Simulation summary

When post-perovskite MgGeO3 (+1.5% uniaxial deformation along [010]) is calculated with rigid-ion Morse (force field), the V/N is 9 Å³ per atom. Experiment gives unstrained MgGeO3 (C2/c) a volume of 10.88 Å³/atom (293 K, diffraction).

When ZrAuAl (P-6m2) is calculated with GAM, the basal-plane ρλ is 19.11 10⁻¹⁶ Ω m² and the ρλ along the c-axis is 9.231 10⁻¹⁶ Ω m².